{"formula": "BaCF", "sg": "C2/m", "xc": "DFT-r2SCAN", "total (electronic + ionic) dielectric constant": 8}
{"formula": "CaMg7O8", "sg": "P3m1", "xc": "DFT-PBEsol", "bulk modulus B [GPa]": 97}
{"formula": "AuVO3", "sg": "R-3", "xc": "BLYP", "ΔHf [eV per atom]": -1.6}
{"formula": "In7Zn2", "sg": "P-31m", "xc": "DFT-PBEsol", "mass density [g/cm³]": 7.378, "average nearest-neighbour interatomic distance [Å]": 2.937, "unit cell dimension a [Å]": 5.936, "c lattice constant [Å]": 6.893, "mean Zn-site bond distance (CN = 12) [Å]": 3.177}
{"formula": "Ti3NbCu2", "sg": "P4/mmm", "case": "on the lattice of Ti3NbPd2", "xc": "PBEsol+SOC", "magnetization M [μ_B/atom]": 0.2}
{"formula": "TaPbP", "sg": "P4/nmm", "xc": "PET-MAD-S 1.6 (machine-learned potential)", "ΔHf [eV per atom]": 0.4}
{"formula": "La3YO", "sg": "Pm-3m", "xc": "AM05", "computed Eg [eV]": 0.0}
{"formula": "zinc-blende cadmium telluride", "sg": "F-43m", "xc": "AFQMC", "energy of cohesion [eV per atom]": 2.289, "lab value": "cohesive energy 2.06 eV per atom (heats of formation)"}
{"formula": "Y2SnAlC", "sg": "P4/mmm", "xc": "DFT-HSE06", "volume [Å³ per atom]": 20}
{"formula": "Zn4HfSn3O12", "sg": "P-1", "xc": "r2SCAN+D3(BJ)", "remark": "doubtful: it includes the strain energy of another functional's geometry", "ΔHf [eV per atom]": -2.0}
{"formula": "Co3NiFe4", "sg": "Im-3m", "xc": "DFT-HSE06", "remark": "without LO-TO splitting", "ω_max(Γ) [cm-1]": 300}
{"formula": "bismuth diselenide", "sg": "Ibam", "xc": "DFT (LDA)", "volume [Å³ per atom]": 27}
{"formula": "Ga2Al2P3Sb", "sg": "Cmm2", "xc": "PET-OMAD-S (machine-learned potential)", "Voigt–Reuss–Hill shear modulus [GPa]": 38.67, "Young's modulus (Voigt–Reuss–Hill average) [GPa]": 98.19, "Γ-point frequency of the computational cell's topmost phonon branch [cm-1]": 404.6, "Hill-averaged Poisson ratio": 0.270, "empirically estimated Vickers hardness [GPa]": 5.839, "longitudinal wave speed cL in a polycrystal [km/s]": 5.667}
{"formula": "Mg4HfSnO8", "sg": "F-43m", "xc": "WC", "volume [Å³ per atom]": 12}
{"formula": "Mg2STe", "sg": "I-42d", "case": "at 3 GPa", "xc": "DFT-r2SCAN", "volume [Å³ per atom]": 26}
{"formula": "Zr3FeO", "sg": "Pm-3m", "xc": "DFT-r2SCAN", "remark": "not the ground state", "volume [Å³ per atom]": 17}
{"formula": "AlNbO4", "sg": "F-43m", "xc": "DFT (LDA)", "lowest optical-branch frequency at the BZ center (negative for an imaginary mode) [cm-1]": -36.63}
{"formula": "hexagonal close-packed lutetium", "case": "+3% biaxial strain parallel to (11-20)", "xc": "HSE12", "volume [Å³ per atom]": 32, "lab value": "unstrained Lu (P63/mmc): volume 29.50 Å³/atom (diffraction)"}
{"formula": "ZrIr2Pd", "sg": "P4/mmm", "xc": "DFT-HSE06", "ΔHf [eV per atom]": -0.8}
{"formula": "ScGaAlN3", "sg": "I4mm", "case": "+0.8% [001] uniaxial strain", "xc": "PBEsol on HSE06 bands + SOC", "isotropic average of the electron mobility at T = 300 K [cm²/(V s)]": 232.0, "longitudinal electron mobility (parallel to stress, 300 K) [cm²/(V s)]": 1.241, "electron mobility μe at 300 K averaged over directions normal to the stress axis [cm²/(V s)]": 347.4, "direction-averaged hole drift mobility at 300 K [cm²/(V s)]": 176.7, "μh along the stress axis at 300 K [cm²/(V s)]": 78.37, "average μh normal to the stress axis at 300 K [cm²/(V s)]": 225.9}
{"formula": "HfTiPt2W2", "sg": "Imm2", "xc": "HSE03", "lowest optical-branch frequency at the BZ center (negative for an imaginary mode) [cm-1]": 19.99}
{"formula": "Li2PtH6", "sg": "Fm-3m", "case": "+3.6% biaxial strain in the (001) plane", "xc": "DFT (LDA)", "remark": "without LO-TO splitting", "ω_max(Γ) [cm-1]": 2134}
{"formula": "LaCo2Ag", "sg": "P4/mmm", "xc": "PBEsol+DMFT", "largest local d moment surviving at long times in the paramagnet [μ_B]": 0.740, "largest instantaneous d-electron local moment [μ_B]": 1.506, "mass enhancement factor": 2.385}
{"formula": "Hf4Si3Ge", "sg": "Pm", "xc": "WC", "remark": "doubtful: it includes the strain energy of another functional's geometry", "excess enthalpy over a mechanical mixture of Pnma HfSi and Pnma HfGe [meV per atom]": 7.876}
{"formula": "KAgAl2S4", "sg": "I-42m", "xc": "evGW0@r2SCAN", "computed Eg [eV]": 3.6}
{"formula": "InAl2BP4", "sg": "R3m", "xc": "DFT (LDA)", "ΔHf [eV per atom]": -0.2}
{"formula": "Sc2HfVO", "sg": "P4/mmm", "xc": "DFT-HSE06", "remark": "not the ground state", "D(E) averaged from about 0.2 eV below to about 0.2 eV above EF [states/eV per atom]": 0.496, "degree of spin polarisation around EF [%]": -37.48, "max. atomic spin moment ms [μ_B]": 2.700}
{"formula": "MgInGaHfO6", "sg": "R3", "xc": "DFT-PBEsol", "mean electronic dielectric constant ε∞": 4.438, "zero-frequency electronic refractive index (directional average)": 2.107, "double refraction (ne − no)": -0.054}
{"formula": "Co4Ni4AsP3", "sg": "I4mm", "case": "at 5 GPa", "xc": "DFT-r2SCAN", "unit cell dimension a [Å]": 4.876, "c lattice constant [Å]": 11.11, "mass density [g/cm³]": 8.026, "average nearest-neighbour interatomic distance [Å]": 2.161, "shortest center-to-vertex distance in the As coordination polyhedron [Å]": 2.197, "longest As bond length in the first coordination shell [Å]": 2.516}
{"formula": "WSTe", "sg": "R3m", "xc": "r2SCAN+rVV10", "volume [Å³ per atom]": 22}
{"formula": "wurtsalt ZnZrN2", "sg": "P3m1", "case": "+3% biaxial strain parallel to (0001)", "xc": "HSE06+BSE", "index of refraction at 589 nm (excitons included)": 3.093}
{"formula": "Si5C3Ge2", "sg": "Imm2", "xc": "DFT-PBEsol", "unit cell dimension a [Å]": 3.108, "lattice constant b [Å]": 18.45, "c lattice constant [Å]": 4.636, "mass density [g/cm³]": 4.019, "average nearest-neighbour interatomic distance [Å]": 1.997, "mean interatomic distance between germanium and its 4 nearest neighbouring atoms [Å]": 2.411}